Computed values

| compound | symmetry | system | functional | remark | result | measured |
|---|---|---|---|---|---|---|
| BaTa5O8 | P4/m | - | PBEsol | - | electronic DOS in a window of about ±0.4 eV centered on the Fermi energy 0.167 states/eV per atom | - |
| Ni2CoMo2Si4 | P-3m1 | (10-10) surface plane, 13.0 Å thick | HSEsol | - | calculated band gap 0.0 eV | - |
| Cu3Pt3Ag2 | R-3m | - | EAM (force field) | - | Debye characteristic temperature from elastic data 269.0 K | - |
| Cd5Zn3S8 | P3m1 | Ag substituting for Cd (site 2 of 5), 1 in 15 | PBEsol | - | substitution energy 1.8 eV | - |
| AlZn3 | R-3m | (11-20) surface plane, 4.2 Å thick | r²SCAN | - | electronic DOS in a window of about ±0.2 eV centered on the Fermi energy 0.298 states/eV per atom | - |
| BiRu8Y6Sb | P2/m | - | MS-B86bl | - | V/N 19 A^3/atom | - |
| alpha-Cr | - | (3 1 1) surface plane, 4.7 Å thick | MS1 | doubtful | calculated band gap 0.0 eV | bulk Cr (Im-3m): band gap 0 eV (a metal, no gap) |
| NbRh3 | Pm-3m | Al substituting for Rh, 16.7% Al | HSEsol | - | electronic DOS in a window of about ±0.4 eV centered on the Fermi energy 0.403 states/eV per atom | - |